Cd3S2Se (Cc, #9), (010) facet, film thickness 7.3 Å / HSEsol / electron affinity: 4.09 eV
ordered GeTe0.25Se0.75 (Pm-3m, #221) / r2SCAN+rVV10 / V/N: 22.9 Å^3/atom
KTlHgSnTe4 (I222, #23) / HSE06 hybrid DFT / V/N: 34.5 Å^3/atom
stannite-type Cu2CdSiTe4, Re_{Cd} defect, site fraction 1/4 / GGA-PBEsol (remark: doubtful: the moment doesn't fit the electron count, so bands are partly filled on this k-mesh) / total spin magnetic moment of the cell: 1.23 μB / highest spin moment of any atom: 0.580 μB
AlB3P4 (R3m, #160), Sb_{P} defect (site 3 of 4), site fraction 1/16 / MACE-MPA-0 (machine-learned potential) / substitutional energy: 1.77 eV
Sr2Pd2Ga (Fdd2, #43), (100) facet, film thickness 7.6 Å / GGA-PBEsol / average DOS within approximately ±0.2 eV of the Fermi level: 0.730 states/eV per atom
MoCuAl2 (Cmmm, #65), V_{Mo}^{×} defect, 32-atom host supercell / r2SCAN meta-GGA / average DOS within approximately ±0.4 eV of the Fermi level: 0.340 states/eV per atom
Ti2Al (Pnma, #62), (001) facet, film thickness 12.6 Å / DFT-LDA / work function Φ: 3.51 eV
InNiO3 (R3c, #161) / r2SCAN+rVV10 / highest spin moment of any atom: 0.997 μB
YRh2GaSi (P4/nmm) / BEEF-vdW / average DOS within approximately ±0.2 eV of the Fermi level: 0.620 states/eV per atom
ordered Zr0.75Ti0.25N (I4/mmm, #139), V_{N}^{×} defect (next to 1 Ti and 5 Zr), 32-atom host supercell / r2SCAN+rVV10 / average DOS within approximately ±0.4 eV of the Fermi level: 0.379 states/eV per atom
CuBSSe (Cc, #9), Sb_{S} defect, site fraction 1/10 / vdW-DF2 (remark: doubtful) / total spin magnetic moment of the cell: 0.318 μB / highest spin moment of any atom: 0.103 μB
LiNb3O8 (lithium triniobate) (P21/c, #14) / r2SCAN meta-GGA / ΔH_f: -2.87 eV atom⁻¹
ordered Sn0.25Si0.25Ge0.5 (Pmc21, #26) / HSE06 hybrid DFT / calculated energy gap: 0.40 eV
ScAg2CoF7 (Imma, #74) / HSE06 hybrid DFT (remark: not the ground state; doubtful: the result may owe much to the strain of another method's geometry) / calculated maximum gap around the Fermi energy: 2.794 eV / calculated HOMO-LUMO gap: 2.794 eV
La4ZrSc3Bi2Sb2 (C2) / HSE06 hybrid DFT / V/N: 29.1 Å^3/atom
ordered In0.4Ga0.6As0.2Sb0.8 (Imm2, #44) / HSE03 / calculated energy gap: 0.18 eV
Fr2SnI4 (I4/mmm), (100) surface, 12.3 Å film / HSE06 hybrid DFT / VBM depth below vacuum: 4.99 eV
KRuPb2O6 (P21/c, #14), (010) facet, film thickness 6.3 Å / GGA-PBEsol / work function Φ: 4.99 eV
Cs4ZnAs2 (R-3m, #166), (11-20) facet, film thickness 12.3 Å / r2SCAN meta-GGA / calculated E_g^dir: 0.842 eV
TaPtSe3Te (Cm, #8), Nb_{Ta} defect, 16.7% Nb doping / r2SCAN+D3(BJ) / cell parameter a: 14.00 Å / lattice constant b: 3.640 Å / c-axis lattice parameter: 6.158 Å / average distance from the dopant site to its 8 nearest neighbors: 2.767 Å / relative change in volume per atom: -0.052 %
scheelite-type ScVO4 (I41/a), Cu substituting for V, 1 in 10 / WC (remark: doubtful) / calculated maximum gap around the Fermi energy: 1.821 eV; vs measured: undoped ScVO4 (I41/amd): optical gap = 3.49 eV (77 K, lowest band of the luminescence excitation spectrum)
GeSi3C (R-3m, #166), (11-20) facet, film thickness 3.6 Å / DFT-LDA (remark: doubtful) / average DOS within approximately ±0.2 eV of the Fermi level: 0.505 states/eV per atom
ordered Sn0.25Ge0.625Si0.125 (Pmm2, #25), Si_{Ge}^{×} defect (site 3 of 5), 32-atom host supercell / HSE06 hybrid DFT / calculated maximum gap around the Fermi energy: 0.266 eV / calculated HOMO-LUMO gap: 0.266 eV